Compound & Space group & Functional & Remark & Result & experimental value \\
\hline
terbium cadmium sulfide (Tb$_2$CdS$_4$) & Pnma, orthorhombic & HSE06 & 4f levels left out & calculated E$_g$^dir 3.26 eV; calculated SOC-corrected band gap 3.21 eV & - \\
Tl$_3$LuInAlCl$_{18}$ & P2$_1$2$_1$2, orthorhombic & HSE06 & - & calculated E$_g$^dir 2.55 eV; calculated SOC-corrected band gap 2.49 eV & - \\
lanthanum cerium tantalum nitride (La$_5$CeTaN$_8$) & Immm, orthorhombic & r2SCAN & - & calculated E$_g$^dir 0.43 eV & - \\
wurtzite cadmium oxide & - & HSE06 & - & calculated E$_g$^dir 1.11 eV & CdO (Fm-3m): smallest direct gap 2.3 eV (approximate) \\
ordered In$_{0.5}$Al$_{0.5}$P & P4$_1$2$_1$2, tetragonal & HSE06 & - & calculated E$_g$^dir 2.34 eV; calculated SOC-corrected band gap 2.33 eV & In0.5Al0.5P (alloy, F-43m): smallest direct gap 2.61 eV (film, 6e+17 carriers per cm³, p-type cladding layer in laser structure, photoreflectance) \\
KBa$_5$Po(BO$_3$)$_3$ & P6$_3$mc, hexagonal & HSE06 & - & calculated E$_g$^dir 3.32 eV; calculated SOC-corrected band gap 2.69 eV; density 4.89 g/cc; ΔE vs. competing phases 29 meV per atom & - \\
cesium gallium selenide (Cs$_3$GaSe$_3$) & C2/m, monoclinic & r2SCANh & - & calculated E$_g$^dir 3.17 eV; calculated SOC-corrected band gap 3.13 eV; density 4.22 g/cc; ΔE vs. competing phases -16 meV per atom & - \\
KAs$_3$O$_6$ & P2$_1$, monoclinic & HSEsol & - & calculated E$_g$^dir 5.02 eV; calculated SOC-corrected band gap 4.76 eV; density 3.14 g/cc; ΔE vs. competing phases 27 meV per atom & - \\
SnGeClF$_3$ & Aem2, orthorhombic & HSE06 & - & calculated E$_g$^dir 4.73 eV; calculated SOC-corrected band gap 4.50 eV & - \\
BaTeSe & Cc, monoclinic & HSE06 & - & calculated E$_g$^dir 1.33 eV; calculated SOC-corrected band gap 1.15 eV & - \\
Al$_{26}$O$_{38}$(O$_2$) & C2/m, monoclinic & HSE06 & - & calculated E$_g$^dir 4.87 eV & - \\
CuGe$_2$N$_3$ & Cmc2$_1$, orthorhombic & HSE06 & - & calculated E$_g$^dir 1.63 eV; calculated SOC-corrected band gap 1.41 eV & - \\
gadolinium indium selenide (GdIn$_7$Se$_{20}$) & P1, triclinic & HSE06 & - & calculated E$_g$^dir 2.02 eV & - \\
MgIr2O4 & Fd-3m & HSE06 & - & calculated E$_g$^dir 2.92 eV; calculated SOC-corrected band gap 2.81 eV & - \\
AgTaS3 & Pnma & HSE06 & - & calculated E$_g$^dir 1.36 eV & - \\
Ga$_7$P$_7$H$_3$Cl$_3$ & Cm, monoclinic & HSE06 & - & calculated E$_g$^dir 2.97 eV; calculated SOC-corrected band gap 2.76 eV & - \\
lead(II) oxide & Cmcm, orthorhombic & HSE06 & - & calculated E$_g$^dir 2.79 eV; calculated SOC-corrected band gap 2.73 eV & PbO (P4/nmm): smallest direct gap 2.84 eV (300 K, optical absorption); PbO (phase not stated): band gap 2.8 eV \\
low-temperature lithium arsenate & - & HSE06 & - & calculated E$_g$^dir 6.69 eV & - \\
YAl3C3 & Pbca & HSE06 & - & calculated E$_g$^dir 0.64 eV; calculated SOC-corrected band gap 0.64 eV & - \\
thallium monosulfide & Immm, orthorhombic & r2SCAN+rVV10 & - & calculated E$_g$^dir 1.13 eV & TlS (TlS II, α-NaFeO2 type, R-3m): optical gap 1.0 eV (298 K, metastable high-pressure phase, measured at ambient pressure; approximate, ±0.1 eV, optical absorption) \\
KY$_2$CuTeSe$_3$ & Cmcm, orthorhombic & HSE06 & - & calculated E$_g$^dir 2.20 eV; calculated SOC-corrected band gap 1.65 eV & - \\
copper magnesium titanium oxide (CuMgTi$_2$O$_6$) & P$\bar{1}$, triclinic & r2SCAN+U & - & calculated E$_g$^dir 1.43 eV & - \\
CaHf(BO$_3$)$_2$ & R$\bar{3}$, rhombohedral & HSE06 & - & calculated E$_g$^dir 6.97 eV; density 4.93 g/cc; ΔE vs. competing phases -2 meV per atom & - \\
strontium palladium oxide (Sr$_3$PdO$_4$) & Pmm2, orthorhombic & HSE06 & - & calculated E$_g$^dir 2.29 eV; calculated SOC-corrected band gap 1.93 eV & - \\
LaSc(BO$_3$)$_2$ & R$\bar{3}$, rhombohedral & HSE06 & - & calculated E$_g$^dir 6.66 eV; density 4.24 g/cc; ΔE vs. competing phases 12 meV per atom & - \\
scandium molybdenum oxide (Sc$_2$MoO$_6$) & P2/c, monoclinic & HSE06 & - & calculated E$_g$^dir 3.86 eV; calculated SOC-corrected band gap 3.85 eV & - \\
tungsten trioxide & Cc, monoclinic & HSE06 & - & calculated E$_g$^dir 4.56 eV & WO3 (P21/c): smallest direct gap 3.5 eV (direct optical gap, photoelectrochemical) \\
KSi2As2 & Immm & HSE06 & - & calculated E$_g$^dir 1.50 eV & - \\
wollastonite (calcium metasilicate) & P$\bar{1}$, triclinic & HSE06 & - & calculated E$_g$^dir 6.83 eV & - \\
antimony selenobromide & R3m, rhombohedral & r2SCAN+rVV10 & - & calculated E$_g$^dir 1.11 eV; calculated SOC-corrected band gap 0.91 eV & SbSeBr (SbSI type, Pnma): band gap 1.84 eV \\
CaPb(BO$_3$)$_2$ & R$\bar{3}$, rhombohedral & HSE06 & - & calculated E$_g$^dir 4.18 eV & - \\
BaZn$_2$B$_3$As$_2$N$_3$ & P321, trigonal & HSE06 & - & calculated E$_g$^dir 1.34 eV; calculated SOC-corrected band gap 1.24 eV & - \\